First-principles data

Within MACE-MPA-0 (machine-learned potential), C3Ge2Si3Sn2 (R3m) is found to have an atomic volume of 16.6 Å³ per atom.

Cu2O3Sr (Cmmm) (biaxially strained by -1% in the (001) plane) was studied in GGA-PBE, where its atomic volume equals 13.5 Å³ per atom.

Within GGA-PBEsol, Ni3Sb (Pmmn) is found to have an atomic volume of 12.4 Å³ per atom. Experiment gives it a volume of 13.02 Å³/atom (diffraction).

Ca2O (R-3m) was studied in vdW-DF-cx, where its atomic volume equals 20.9 Å³ per atom.

Within WC, Tl2ClBr (P4/mmm) is found to have an atomic volume of 28.4 Å³ per atom.

GaInLa2Ni8 (P-6m2) was studied in GGA-PBEsol, where its atomic volume equals 15.1 Å³ per atom.

wurtzite HgTe was studied in PBE+D3(BJ), where its atomic volume equals 35.1 Å³ per atom. In experiments on HgTe (F-43m), the volume is 33.85 Å³/atom (diffraction).

AlCu2InO4 (C2/m) (biaxially strained by -1% in the (001) plane) was studied in SevenNet-0 (machine-learned potential), where its atomic volume equals 12.1 Å³ per atom.